zinc-blende ZnSe [F-43m], -2% biaxial strain in the (001) plane by DFT-PBEsol (remark: doubtful) => orientationally averaged electronic relative permittivity ε_r,∞ 7.402, static refractive index n(0) averaged over directions 2.721 [expt.: unstrained ZnSe (F-43m): electronic permittivity = 5.7, refractive index = 2.41 (infrared)]
Sn2ScTaO6 [P4/mmm] by DFT-PBE => V/N 13.6 Å^3/atom
Pt₂NiAg₂Cu₇ [Pmmm, no. 47], at 16 GPa by DFT-PBEsol => first-shell Ag bond distance (max.) 2.676 Å, volume change -7.115 %
willemite-II Si3N4 [I-43d], +3.38% shear strain between [001] and [110] by PET-MAD-S 1.6 (machine-learned potential) => energy difference ΔE with respect to the unstrained lattice 7.427 meV/atom, σ_shear 7.409 GPa
NaFeO2 [C2/m], +1% biaxial strain in the (100) plane, other dimensions held by DFT-PBE => avg. NN distance r_NN 2.143 Å, smallest first-neighbour distance of sodium 2.405 Å, first-shell Na bond distance (max.) 2.430 Å
WSSe [Cm, no. 8], +0.8% biaxial strain in the (100) plane by PBE+D3(BJ) (remark: doubtful) => electron band mass 0.49 mₑ
NbWS₃Te [Pmm2, no. 25], +2.4% uniaxial strain along [001] by DFT (LDA) (remark: doubtful) => density of states within about 0.4 eV of the Fermi energy 0.440 states/eV per atom
Ag2CuAl [Pmm2] by DFT-PBE => density of states within about 0.2 eV of the Fermi energy 0.315 states/eV per atom
FeCo₂NiB₄ [Pm, no. 6], at 4 GPa by DFT-PBE => first-shell Fe bond distance (max.) 2.143 Å, volume change -1.443 %
barium aluminum niobate (Ba₂AlNbO₆) [P4/mmm, no. 123] by DFT-PBEsol => V/N 12.7 Å^3/atom
RuCoB [Fmmm, no. 69] by DFT-PBE => density of states within about 0.2 eV of the Fermi energy 0.938 states/eV per atom, electron spin polarization in an energy window around E_F -25.15 %, largest local spin magnetic moment μ_spin 1.301 μB
Fe₁₄CoNi [Cmmm, no. 65] by MACE-MPA-0 (machine-learned potential) => V/N 11.8 Å^3/atom
ordered Sn₀.₅Ge₀.₅ [P6₃mc, no. 186], +2.4% biaxial strain in the (11-20) plane, other dimensions held by B3PW91 => calculated bandgap 0.34 eV
PbAs2Sb2O9 [I4/mmm] by DFT-PBE => theoretical density 5.735 g/cm3, avg. NN distance r_NN 2.023 Å, unit-cell edge length a 4.105 Å, c-axis length 25.58 Å, mean distance d_avg of the 6 nearest atoms from the Sb site 2.055 Å
magnesium fluoride (MgF₂) [Pa3̄, no. 205] by DFT-PBE => V/N 10.4 Å^3/atom [expt.: MgF2 (P42/mnm): volume = 10.88 Å³/atom (diffraction)]
PbGeCTe [P3m1, no. 156] by rev-vdW-DF2 => V/N 21.7 Å^3/atom
In₂GaP₃ [P3m1, no. 156] by GFN1-xTB (tight binding) => shear modulus (VRH average) 29.59 GPa, E_Hill 77.84 GPa, elastic tensor component C11 111.5 GPa, elastic tensor component C12 48.94 GPa, elastic tensor component C13 45.58 GPa, elastic tensor component C33 129.2 GPa
ordered AlSe₀.₂₅S₀.₇₅ [P3m1, no. 156] by DFT-HSE06 => calculated bandgap 2.06 eV
HfSn₂GeO₈ [Cmm2, no. 35] by DFT (LDA) => V/N 11.2 Å^3/atom
beta-NiZn [Pm-3m], -2.4% uniaxial strain along [001] by DFT-PBEsol (remark: doubtful) => energy difference ΔE with respect to the unstrained lattice -0.050 meV/atom
VPt6Si6 [P6/mmm], at 10 GPa by CHGNet 0.3.0 (machine-learned potential) => V/N 14.7 Å^3/atom
zincblende cadmium selenide [F4̄3m, no. 216] by r2SCAN+rVV10 => directional harmonic mean hole mass ⟨1/m_h*⟩⁻¹ 0.222 mₑ [expt.: CdSe (P63mc): hole mass = 0.6 m_e]
PdPtS2 [P-3m1] by DFT-PBE => heat of formation -0.14 eV/atom
ordered Sn₀.₅Ge₀.₅O₂ [Cmmm, no. 65] by DFT-PBEsol => heat of formation -1.72 eV/atom
Mg₄CePtAg₂ [R3̄m, no. 166], -1% uniaxial strain along [11-20] by DFT-PBEsol => c-axis length 26.36 Å, theoretical density 6.595 g/cm3, avg. NN distance r_NN 2.729 Å, smallest first-neighbour distance of platinum 2.556 Å, first-shell Pt bond distance (max.) 2.792 Å, ⟨ε_⊥⟩ 0.407 %
Cu₂H₂OS [Pm, no. 6], -1.6% uniaxial strain along [010] by PET-OMat-S+D3(BJ) (machine-learned potential) (remark: doubtful: it relaxed to a cell whose proportions differ from the given one's by over 8%) => energy difference ΔE with respect to the unstrained lattice 0.425 meV/atom, uniaxial stress (tension positive) -1.106 GPa
CeLaRu₄ [F4̄3m, no. 216] by DFT-PBEsol => V/N 17.7 Å^3/atom
NaYOS [Pmm2, no. 25] by HSEsol => calculated minimum direct band gap 2.952 eV
CdMnZnSe₃ [Imm2, no. 44] by DFT-r2SCAN (remark: not the ground state) => largest local spin magnetic moment μ_spin 4.298 μB
ScB₂N₃ [C2/m, no. 12], on the lattice of AlB2N3 by DFT (LDA) (remark: doubtful: the cells may differ in a second way, such as a distortion that only some of them made, so their differences needn't come from the stated change) => electron band mass 0.86 mₑ
YLuTa₂O₈ [P2, no. 3], -2.4% biaxial strain in the (010) plane by MACE-MPA-0+D3(BJ) (machine-learned potential) => energy difference ΔE with respect to the unstrained lattice 14.74 meV/atom, mean in-plane stress σ_∥ (positive = tensile) -8.195 GPa
CdAs₂SnS₆, 2D sheet by DFT-PBE (remark: doubtful: it includes the strain energy of another functional's geometry) => heat of formation -0.16 eV/atom